Computed values

According to GGA-PBE, a neutral Sb monovacancy in tetragonal ordered Cu₂Sb₀.₅As₀.₅ (#99) (24 atoms per supercell) has a density of states within about 0.4 eV of the Fermi level of 0.343 states/eV per atom. At the r²SCAN level, a neutral C interstitial in rock-salt tantalum carbide (#225) (32 atoms per supercell) shows a density of states within about 0.4 eV of the Fermi level of 0.273 states/eV per atom. According to GGA-PBE, a two-dimensional crystal of indium monosulfide has an ionization energy of 6.36 eV. At the r²SCAN level, rhombohedral manganese iron titanium oxide MnFeTi₂O₆ (#146) shows a density of states within about 0.4 eV of the Fermi level of 0.234 states/eV per atom, a spin polarisation near the Fermi level of 76.32 % and a largest spin moment on one atom of 3.806 μB. At the r²SCAN level, Sn incorporated on the Sb sublattice in Cu2Sb-type dimanganese antimonide (1 of 8 replaced) (remark: not the ground state) shows a largest spin moment on one atom of 3.968 μB. At the WC level, the orthorhombic indium gallium aluminum arsenide InGaAlAs₃ (0 1 0) surface (#44) (6.2 Å thick) shows an ionization energy of 5.00 eV. At the SevenNet-0+D3(BJ) (machine-learned potential) level, trigonal ordered InSe₀.₅S₀.₅ (#164) shows a shear modulus (Hill average) of 14.03 GPa, a Young's modulus (Hill average) of 37.21 GPa, an elastic constant C11 of 73.53 GPa, an elastic constant C12 of 35.47 GPa, an elastic constant C13 of 16.84 GPa and an elastic constant C33 of 49.10 GPa. According to revPBE, a neutral Ge monovacancy in rhombohedral MgZnSiGeO₆ (#146) (40-atom supercell, elemental reference states) has a formation energy of 8.89 eV. At the PBE+D3 level, a neutral Mg vacancy (site 1 of 2) in Mg2SnGeO6 (R3) (40-atom cell, from the pure elements) (remark: doubtful: it includes the strain energy of another functional's geometry) shows a formation energy of 9.12 eV. According to RPBE, the CuPt-ordered InAs₀.₅Sb₀.₅ (112̄0) surface (6.7 Å thick) has a surface energy of 0.34 J/m². According to GGA-PBE, the monoclinic strontium zinc tungstate (0 1 0) surface (#14) (8.5 Å thick) has a surface energy of 0.94 J/m². According to r²SCAN+SOC, a neutral W-on-Tl antisite in Tl2WCl6 (Fm-3m) (36-atom cell, from the pure elements) has a formation energy of 9.39 eV. At the r²SCAN level, Se incorporated on the P sublattice in tetragonal palladium indium phosphide Pd₅InP (#123) (1 of 4 replaced) shows a substitution energy of 1.46 eV. In experiments on Co (P63/mmc), the ordered moment is 1.71 μB (powder, for Co). According to SCAN, hcp cobalt has a density of states within about 0.4 eV of the Fermi level of 0.807 states/eV per atom, a spin polarisation near the Fermi level of -69.32 % and a largest spin moment on one atom of 1.774 μB. Experimentally, YAlO3 (P63/mmc) has a volume of 12.34 Å³/atom (diffraction). According to MACE-MPA-0+D3(BJ) (machine-learned potential), cubic perovskite yttrium orthoaluminate has a volume of 10.0 Å³ per atom. At the PBE+D3(BJ) level, H16As3PF4 (Cm) (remark: doubtful) shows a hole mass (harmonic mean over directions) of 4.198 m_e.